We ran M05-2X on Cd2YSbO6 in R3 and found that its calculated direct band gap is 6.940 eV. When Ti$_2$SiAsTe$_2$ in P$\bar{4}$m2, #115 is calculated with r2SCAN+D3(BJ), the formation energy from the elements is -0.73 eV/atom. We ran RS-DDH on C$_2$N$_2$ (ethanedinitrile) in Pbca, #61 and found that its calculated E$_{gap}$ is 8.64 eV. When V5Ni in P-1 is calculated with DFT-r2SCAN, the volume per atom is 12.7 Å³ per atom. We ran DFT-HSE06 on ordered Sc$_{0.75}$Ga$_{0.25}$N in Pmmm, #47 ((010)-plane biaxial strain: +1.6%) and found that its calculated E$_{gap}$ is 1.59 eV. We ran HSE06+D3 on LaHF2 in R3m and found that its lowest zone-centre optic mode frequency (negative when imaginary) is 178.9 cm^-1. We ran PET-MAD-S 1.6 (machine-learned potential) on Ti$_2$VC$_2$Si in P3m1, #156 and found that its K$_0$ is 183 GPa. We ran DFT-r2SCAN on Cd2HgZnSe4 in P3m1 and found that its lowest zone-centre optic mode frequency (negative when imaginary) is 20.91 cm^-1, its directionally averaged lattice thermal conductivity κ$_L$ at 300 K is 1.479 W/(m K), its lattice thermal conductivity perpendicular to the c axis at 300 K is 1.728 W/(m K), its κ$_L$ along the c axis at 300 K is 0.983 W/(m K) and its isotropic average of the lattice thermal conductivity tensor at 300 K in the absence of isotopic disorder is 1.493 W/(m K). We ran WC on ordered Ba$_{0.25}$Sr$_{0.5}$Ca$_{0.25}$Te in P2/m, #10 ((100)-plane biaxial strain: -0.5%) and found that its calculated E$_{gap}$ is 1.48 eV. We ran mBEEF on CaPtPb2O6 in Cmmm (at 7.5 GPa) and found that its N(E) within ~0.2 eV of E$_F$ is 0.129 states/eV per atom. When TiWVC$_3$ in P3m1, #156 ((10$\bar{1}$0)-plane biaxial strain: +0.5%) is calculated with PBEsol+SOC, the calculated E$_{gap}$ is 0.00 eV. We ran DFT-PBEsol on ZrMo2O8 in C2/c (-2% uniaxial strain along [100]) and found that its static dielectric constant is 13.4. We ran DFT-PBEsol on ordered MgSi$_{0.75}$Ge$_{0.25}$N$_2$ in P1, #1 and found that its largest normal-mode wavenumber at the simulation cell's Brillouin-zone center is 917.4 cm^-1 and its mixing energy relative to MgSiN$_2$ and MgGeN$_2$ in the Pna21 structure is 3.546 meV atom⁻¹. When scheelite-type calcium molybdenum oxide in I4$_1$/a, #88 is calculated with DFT (LDA), the calculated E$_{gap}$ is 3.47 eV. In experiments on it, the band gap is 4.76 eV (single crystal, optical absorption edge). When AuGaTe$_2$ in P1, #1 ((001)-plane biaxial strain: -1%) is calculated with M08-SO, the calculated direct band gap is 3.041 eV. When epsilon-elemental iron is calculated with DFT-r2SCAN (remark: without LO-TO splitting), the ω$_{max}$(Γ) is 338 cm^-1. We ran DFT-PBEsol on Li$_2$O (lithia) in Fm$\bar{3}$m, #225 and found that its lattice constant a is 4.575 angstrom, its theoretical density is 2.072 g/cm^3, its average nearest-neighbor distance is 1.981 angstrom, its minimum distance from O to its nearest neighbors is 1.981 angstrom and its longest O bond length in the first coordination shell is 1.981 angstrom. In experiments on it, a = 4.628 Å (antifluorite) and the density is 2.013 g/cm³ (298 K). We ran AM05 on AgAlTe$_2$ (silver aluminium telluride) in P3m1, #156 and found that its elastic stiffness constant C$_{44}$ is 12.28 GPa, its ν (Hill average) is 0.357, its polycrystalline longitudinal sound velocity is 3.571 km s⁻¹, its shear sound speed (polycrystalline) is 1.682 km s⁻¹ and its Θ$_D$ (elastic) is 189.6 K. We ran DFT-r2SCAN on TaAl in P21/m and found that its N(E) within ~0.2 eV of E$_F$ is 0.433 states/eV per atom, its ⟨v$_F$⟩ is 4.738 10⁵ m/s, its isotropic shear modulus μ (Hill approximation) is 62.82 GPa, its Hill-averaged Young's modulus is 167.2 GPa, its ν (Hill average) is 0.331 and its polycrystalline longitudinal sound velocity is 4.885 km s⁻¹. When Mg$_2$AlNO$_2$ in Cmc2$_1$, #36 is calculated with DFT-r2SCAN, the electron effective mass m* is 0.33 m0. When HgPbCl$_6$ in R$\bar{3}$, #148 is calculated with DFT-r2SCAN, the formation energy from the elements is -0.77 eV/atom. We ran PET-MAD-S 1.6 (machine-learned potential) on Na2CaHfTe4 in P2/m (at 6 GPa) and found that its lowest zone-centre optic mode frequency (negative when imaginary) is 44.73 cm^-1. When ordered Sn$_{0.25}$Si$_{0.75}$ in Cm, #8 is calculated with DFT-r2SCAN (remark: without LO-TO splitting), the ω$_{max}$(Γ) is 489 cm^-1. We ran DFT-r2SCAN on ordered CdS$_{0.25}$Se$_{0.25}$Te$_{0.5}$ in R3m, #160 and found that its formation energy from the elements is -0.64 eV/atom.